MACE-MPA-0 (machine-learned potential) run on L12 Co3Ti finished: volume per atom = 11.7 Å³ per atom [expt.: volume = 11.80 Å³/atom (diffraction)]
PBEsol run on Al2CuNi (space group P4/mmm), +3% uniaxial strain along [001] finished: volume per atom = 12.3 Å³ per atom
PET-OMat-S (machine-learned potential) run on PdPtSi2 (space group Pmn2_1), -0.8% biaxial strain in the (001) plane finished: volume per atom = 15.1 Å³ per atom
r²SCAN run on Zr3SiO8 (space group P-43m), +2.4% uniaxial strain along [110] finished: volume per atom = 10.7 Å³ per atom